Pb4SnS5 [C2/m]
functional: DFT (LDA)
atomic volume: 24.2 Å³/atom

AlB2N3 [I-4m2], at 3 gigapascals
functional: LAK
atomic volume: 7.3 Å³/atom

chalcopyrite CuGaS2 [I-42d]
functional: DFT-HSE06
atomic volume: 18.9 Å³/atom
observed: volume = 18.72 Å³/atom (diffraction)

MgHgZn2Se4 [P-4m2]
functional: PET-OMAD-S+D3(BJ) (machine-learned potential)
atomic volume: 24.0 Å³/atom

CdMgS2 [Pmn21], -2.4% uniaxial strain along [001]
functional: CHGNet 0.3.0+D3(BJ) (machine-learned potential)
atomic volume: 23.6 Å³/atom

TiRhAl4 [Cmmm]
functional: r²SCAN+SOC
atomic volume: 18.3 Å³/atom

CaZn2La [Fm-3m]
functional: DFT-HSE06
atomic volume: 26.2 Å³/atom

ordered Ge0.375Si0.625 [R3m]
functional: DFT-HSE06
atomic volume: 21.1 Å³/atom

Sc2O3 [R-3]
functional: PET-OMAD-S (machine-learned potential)
atomic volume: 12.2 Å³/atom
observed: Sc2O3 (Ia-3): volume = 11.80 Å³/atom (diffraction)

Sc3ZnAl2 [P4/mmm]
functional: DFT-HSE06
atomic volume: 19.1 Å³/atom

BaSrScAsO6 [F-43m]
functional: MS-B86bl
atomic volume: 12.8 Å³/atom

HfZr2TaN4 [P3m1]
functional: N12
atomic volume: 11.2 Å³/atom

KAgCaSeS [P-1]
functional: PET-MAD-S 1.6 (machine-learned potential)
atomic volume: 30.3 Å³/atom

Sr2AsI [R-3m]
functional: DFT-r2SCAN
atomic volume: 36.2 Å³/atom

RbCsI2O6 [Pm]
functional: DFT-HSE06
atomic volume: 20.3 Å³/atom

Mg2Cd2BeSe5 [Imm2]
functional: DFT-PBEsol
atomic volume: 24.8 Å³/atom

Co2CuSi2 [P4/mbm]
functional: MACE-MPA-0 (machine-learned potential)
atomic volume: 11.3 Å³/atom

RbK2InCl4 [P2/m], (001) biaxial strain, ε = +1.5%
functional: DFT-PBEsol
atomic volume: 32.0 Å³/atom

ordered Cd0.5Zn0.5S [P-4m2]
functional: DFT-PBEsol
atomic volume: 21.9 Å³/atom

NaRbO2 [Imm2]
functional: DFT-PBEsol
atomic volume: 18.8 Å³/atom

KAuCl2 [P6_3/mmc]
functional: HISS+SOC
atomic volume: 38.5 Å³/atom

NaTaO2 [P6_3/mmc]
functional: DFT-r2SCAN
atomic volume: 10.8 Å³/atom

ordered In0.25Al0.75Se [P6_3mc], at 4.5 gigapascals
functional: rVV10
atomic volume: 24.1 Å³/atom

Ta7Al [Cmmm]
functional: N12
atomic volume: 17.3 Å³/atom

MnMoF6 [R-3]
functional: DFT-PBEsol
atomic volume: 14.3 Å³/atom

Al2SeSCl2 [P-1]
functional: DFT (LDA)
atomic volume: 23.2 Å³/atom

AgVO3 [R-3c]
functional: DFT-PBEsol
atomic volume: 10.3 Å³/atom
observed: AgVO3 (C2/c): volume = 14.08 Å³/atom (diffraction)

SnPbSi2O8 [Cmmm]
functional: r²SCAN+rVV10
atomic volume: 10.2 Å³/atom

LaSeF [P-6m2]
functional: DFT-PBEsol
atomic volume: 20.7 Å³/atom

SiGeN2O [P1]
functional: r²SCAN+D3(BJ)-ATM
atomic volume: 12.1 Å³/atom

KSbTe2 [P4mm]
functional: DFT-PBEsol
atomic volume: 38.2 Å³/atom

Ru2Rh4In5Ga [I4mm], uniaxial strain ε = +3% along [110]
functional: DFT-HSE06
atomic volume: 16.0 Å³/atom